Simulation summary

* Al$_{3}$NPAs [P3m1, trigonal]: GGA-PBE formation energy from the elements -0.50 eV/atom
* Cd₂AsBr [No. 160]: PBE+D3 cell volume per atom 31.7 A^3/atom
* Co$_{3}$Pt$_{2}$Pd [P4/mmm, tetragonal]: GGA-PBE magnetic moment per atom 1.11 μ_B/atom
* rock-salt RbBr, 1 GPa: PBE+SOC cell volume per atom 40.2 A^3/atom; vs experiment: RbBr (Fm-3m) at ambient pressure: volume = 40.65 Å³/atom (diffraction)
* Co2Si [Fm-3m]: GGA-PBE density of states within about 0.2 eV of the Fermi energy 1.411 states/eV per atom, average Fermi velocity 2.986 10⁵ m/s, spin polarization ratio near the Fermi energy -38.23 %, max. atomic spin moment m$_{s}$ 0.250 μB
* Ti$_{6}$CN$_{5}$ [P2/m, monoclinic], uniaxial strain ε = -3% along [010]: GFN1-xTB (tight binding) cell volume per atom 9.2 A^3/atom
* fluorite-type LuH$_{2}$ [Fm-3m, cubic]: GGA-PBE density of states within about 0.2 eV of the Fermi energy 0.191 states/eV per atom, average Fermi velocity 7.218 10⁵ m/s
* ZnGa$_{2}$S$_{4}$ [I-4, tetragonal], in the unit cell of ZnGa$_{2}$Se$_{4}$: GGA-PBEsol average electron effective mass 0.20 m_0
* ordered Si$_{0.5}$Ge$_{2.5}$N$_{4}$ [Pm, monoclinic], (001) in-plane biaxial strain of +3%, no out-of-plane cell relaxation: r²SCAN calculated lowest direct bandgap 2.370 eV
* K$_{4}$SnO$_{4}$ [P-1, triclinic], (001) in-plane biaxial strain of -1.5%, no out-of-plane cell relaxation: GGA-PBEsol strain energy 2.989 meV/atom, average in-plane stress (σ$_{xx}$ + σ$_{yy}$)/2 (tensile > 0) -1.426 GPa
* TaNbO$_{5}$ [P2$_{1}$/m, monoclinic], 16 GPa: GGA-PBEsol average electron effective mass 0.52 m_0
* BiTaO$_{4}$ [Cmc2$_{1}$, orthorhombic], uniaxial strain ε = +1.5% along [100]: SevenNet-l3i5+D3(BJ) (machine-learned potential) cell volume per atom 13.9 A^3/atom; vs experiment: unstrained BiTaO4 (Pnna): volume = 13.72 Å³/atom (diffraction)
* ordered Cd$_{0.5}$Hg$_{0.5}$S [P-4m2, tetragonal], shear strain of +2.25% between the [110] and [001] directions: r²SCAN wavenumber of the lowest-lying optical phonon at the Brillouin zone centre (negative if imaginary) 30.66 cm-1
* NiCu$_{7}$ [Cmmm, orthorhombic], 12 GPa: EAM (force field) cell volume per atom 10.8 A^3/atom
* Ge$_{3}$C [P-4m2, tetragonal]: GGA-PBEsol cell volume per atom 16.9 A^3/atom
* monoclinic LiYO$_{2}$ [P2$_{1}$/c, monoclinic], (001) plane strained biaxially by -2.4%: GGA-PBE (remark: doubtful) directionally averaged hole effective mass (harmonic mean) 1.403 m_0
* GaSc$_{4}$InN$_{6}$ [C2/m, monoclinic]: GGA-PBEsol mass density 5.555 g/cm³, ⟨d$_{NN}$⟩ 2.187 angstrom, cell length a 5.491 angstrom, lattice constant b 9.427 angstrom, c-axis lattice parameter 5.487 angstrom, cell angle beta (conventional cell) 109.3 deg
* YInAl$_{2}$O$_{6}$ [R32, rhombohedral], (0001) plane strained biaxially by -2%: GGA-PBE cell volume per atom 10.0 A^3/atom
* chalcopyrite BeSiAs$_{2}$: SevenNet-l3i5 (machine-learned potential) cell volume per atom 19.4 A^3/atom
* SnSi$_{5}$Ge$_{6}$ [P3m1, trigonal]: PET-OMat-S (machine-learned potential) wavenumber of the lowest-lying optical phonon at the Brillouin zone centre (negative if imaginary) 33.63 cm-1
* La$_{2}$Cr$_{7}$Ni [I4$_{1}$md, tetragonal]: GGA-PBE cell volume per atom 16.5 A^3/atom
* Ge$_{2}$ZnO$_{3}$ [C2/m, monoclinic]: GGA-PBEsol formation energy from the elements -1.20 eV/atom
* GaTe, freestanding sheet, biaxial strain ε$_{∥}$ = -1%: GGA-PBEsol ⟨d$_{NN}$⟩ 2.544 angstrom, thickness d from the bottommost to the topmost atom 5.027 angstrom, min. Te–1NN distance 2.653 angstrom, longest Te bond length in the first coordination shell 2.653 angstrom
* Pb4SSe2Te [C2/m], +1% uniaxial strain along [010]: GGA-PBEsol longest Se bond length in the first coordination shell 3.071 angstrom, avg. transverse strain ε$_{T}$ -0.325 %